Task: estimate the OFR2 result for Pt substituting for Au in Sr8RhAu2 in C2/m (1 in 6).
Answer: average DOS within approximately ±0.4 eV of the Fermi level 0.680 states/eV per atom

Task: estimate the HSEsol result for Mn<sub>4</sub>YBaP<sub>4</sub> in P4/mmm.
Answer: average DOS within approximately ±0.4 eV of the Fermi level 0.394 states/eV per atom, electron spin polarization in an energy window around E<sub>F</sub> -20.41 % and largest local spin magnetic moment μ<sub>spin</sub> 3.497 μ_B

Task: estimate the r2SCAN meta-GGA result for N substituting for C (site 1 of 4) in SnSi5C4Ge2 in Pmm2 (1 in 16).
Answer: average DOS within approximately ±0.4 eV of the Fermi level 0.130 states/eV per atom

Q: What does r²SCAN+rVV10 give for Pt<sub>9</sub>Mn<sub>2</sub>Hf in P4/mmm?
A: The average DOS within approximately ±0.4 eV of the Fermi level is 0.626 states/eV per atom, the electron spin polarization in an energy window around E<sub>F</sub> is 20.16 % and the largest local spin magnetic moment μ<sub>spin</sub> is 4.150 μ_B.

Task: estimate the r2SCAN meta-GGA result for B substituting for C (next to 1 Si, 2 Ti and 1 W) in WTi2SiC4 in Pm (1 in 16).
Answer: average DOS within approximately ±0.4 eV of the Fermi level 0.308 states/eV per atom

Q: What does r²SCAN+rVV10 give for HfNb2Cr2N5 in R3m (remark: doubtful: the cells may differ in a second way, such as a distortion that only some of them made, so their differences needn't come from the stated change)?
A: The average DOS within approximately ±0.4 eV of the Fermi level is 0.374 states/eV per atom and the electron spin polarization in an energy window around E<sub>F</sub> is 12.85 %.

Q: What does HSE06 hybrid DFT give for CoIrCaSi<sub>2</sub> in I-4m2?
A: The average DOS within approximately ±0.4 eV of the Fermi level is 0.245 states/eV per atom.

Task: estimate the r²SCAN+SOC result for a neutral missing In atom in InTi<sub>5</sub> in P-62m (36-atom supercell).
Answer: average DOS within approximately ±0.4 eV of the Fermi level 1.107 states/eV per atom

Task: estimate the DFT (PBEsol) result for a Sb-for-As substitution (5-fold site) in ZrHfGe<sub>2</sub>As<sub>2</sub> in P4mm (1/8 substitution).
Answer: average DOS within approximately ±0.4 eV of the Fermi level 0.333 states/eV per atom

Task: estimate the r2SCAN meta-GGA result for a Zn-for-Al substitution (site 2 of 3) in Al<sub>4</sub>CuIr<sub>3</sub>La<sub>2</sub> in C222 (1/12 substitution).
Answer: average DOS within approximately ±0.4 eV of the Fermi level 0.630 states/eV per atom

In the lab, LaFeO3 (Pnma) shows an ordered moment of 4.6 μB (orthorhombic perovskite, for Fe).
Task: estimate the MGGAC result for LaFeO3 in Pnma.
Answer: average DOS within approximately ±0.4 eV of the Fermi level 0.267 states/eV per atom, electron spin polarization in an energy window around E<sub>F</sub> -29.99 % and largest local spin magnetic moment μ<sub>spin</sub> 3.922 μ_B

Q: What does rMS-RPBEl give for MgLa3Pt2AuIn2 in Amm2?
A: The average DOS within approximately ±0.4 eV of the Fermi level is 0.629 states/eV per atom.